{"compound": "monoclinic Ga4SnS7", "space_group": "Pc, no. 7", "system": "at the r²SCAN equilibrium geometry", "method": "G0W0 from PBE", "calculated bandgap [eV]": 3.5, "observed": "band gap = 3.1 eV"}
{"compound": "wolframite-type manganese(II) molybdate", "space_group": "P2/c, no. 13", "method": "LDA", "cell parameter a [Å]": 4.451, "unit cell dimension b [Å]": 5.407, "lattice parameter c [Å]": 4.744, "beta [degrees]": 91.19}
{"compound": "orthorhombic Ba5In4Te4S7", "space_group": "Imm2, no. 44", "system": "structure relaxed with r2SCAN+rVV10", "method": "mTASK", "calculated lowest direct bandgap [eV]": 2.63, "observed": "band gap = 2.13 eV (optical absorption edge)"}
{"compound": "BiCu3O2(SeO3)2Cl francisite", "method": "HSE06", "calculated lowest direct bandgap [eV]": 3.30}
{"compound": "hübnerite (manganese(II) tungstate)", "method": "RPBE", "remark": "the highest of several in any direction", "zone-centre longitudinal optic mode frequency [cm⁻¹]": 806}
{"compound": "monoclinic KYbSiS4", "space_group": "P2_1, no. 4", "system": "at the r²SCAN equilibrium geometry", "method": "PBEsol with Hubbard-I f levels", "calculated bandgap [eV]": 1.7, "observed": "KYbSiS4 (monoclinic): band gap = 2.34 eV (single crystal)"}
{"compound": "titanium tin carbide MAX phase", "space_group": "P6_3/mmc, no. 194", "method": "RPBE", "E_f [eV per atom]": -0.7}
{"compound": "spinel tin(IV) nitride", "space_group": "Fd-3m, no. 227", "method": "rVV10", "E_f [eV per atom]": 0.2}
{"compound": "orthorhombic antimony(III) selenide", "space_group": "Pnma, no. 62", "method": "r2SCAN, corrected for spin-orbit coupling", "calculated bandgap [eV]": 1.1, "observed": "band gap = 1.15 eV"}
{"compound": "tetragonal SCOC (Sr2CuO2Cl2)", "space_group": "I4/mmm, no. 139", "method": "r2SCAN0", "atomic volume [A^3/atom]": 18, "observed": "volume = 17.63 Å³/atom (diffraction)"}
{"compound": "cubic zirconium dodecaboride (ZrB12)", "space_group": "Fm-3m, no. 225", "method": "PBE", "elastic stiffness constant C33 [GPa]": 435, "elastic stiffness constant C44 [GPa]": 253, "elastic stiffness constant C66 [GPa]": 253, "observed": "C44 = 265 GPa (low-temperature measurement)"}
{"compound": "Hf3Si2", "space_group": "P4/mbm", "method": "HSE06", "E_f [eV per atom]": -0.9}